DFT results

r²SCAN predicts that orthorhombic RbTlF₄ (Pbcm) (remark: has imaginary modes; without LO-TO splitting) has a highest Γ-point phonon frequency of 497 cm^-1.

r²SCAN gives monoclinic Ag₂BiZnF₈ (P2/m) (remark: has imaginary modes; without LO-TO splitting) a highest Γ-point phonon frequency of 423 cm^-1.

r²SCAN+rVV10 predicts that monoclinic Ba₂AlGeP (P2₁/m) (remark: without LO-TO splitting) has a highest Γ-point phonon frequency of 453 cm^-1.

r²SCAN+rVV10 gives BaYSe2F (P4/mmm) (remark: without LO-TO splitting) a highest Γ-point phonon frequency of 441 cm^-1.

r²SCAN+U gives tetragonal Zn₃Mn₉O₁₆ (P4̄m2) (remark: without LO-TO splitting) a highest Γ-point phonon frequency of 665 cm^-1.

r²SCAN+rVV10 gives tetragonal CuGa₂AsTe₂ (I4̄m2) (remark: without LO-TO splitting) a highest Γ-point phonon frequency of 252 cm^-1.

r²SCAN predicts that hexagonal Hf₃Cu₄Si₂ (P6̄2m) (remark: without LO-TO splitting) has a highest Γ-point phonon frequency of 377 cm^-1.

r²SCAN gives CuSiAsS (R3m) (remark: without LO-TO splitting) a highest Γ-point phonon frequency of 561 cm^-1.

r²SCAN gives NaCuO (I4/mmm) (remark: without LO-TO splitting) a highest Γ-point phonon frequency of 605 cm^-1.

r²SCAN predicts that monoclinic Ta₂O₅ (Cm) (remark: without LO-TO splitting) has a highest Γ-point phonon frequency of 951 cm^-1.

When TmPO4 (I41/amd) is measured, the highest zone-centre phonon is 1065 cm⁻¹ (single crystal, 295 K, polarised Raman scattering). r²SCAN predicts that TmPO4 (I41/amd) (remark: without LO-TO splitting) has a highest Γ-point phonon frequency of 1069 cm^-1.

r²SCAN+rVV10 predicts that BiN2F3 (P21/m) (remark: without LO-TO splitting) has a highest Γ-point phonon frequency of 2406 cm^-1.

r²SCAN predicts that cubic Mg₆TiO₈ (Fm3̄m) (remark: without LO-TO splitting) has a highest Γ-point phonon frequency of 671 cm^-1.

r²SCAN gives Ba2SrSc2O6 (I4/mmm) (remark: without LO-TO splitting) a highest Γ-point phonon frequency of 619 cm^-1.

r²SCAN gives tetragonal YAgS₂ (P4̄2₁m) (remark: without LO-TO splitting) a highest Γ-point phonon frequency of 323 cm^-1.

r²SCAN+U gives LiMnVO4 (Cmcm) (remark: without LO-TO splitting) a highest Γ-point phonon frequency of 873 cm^-1.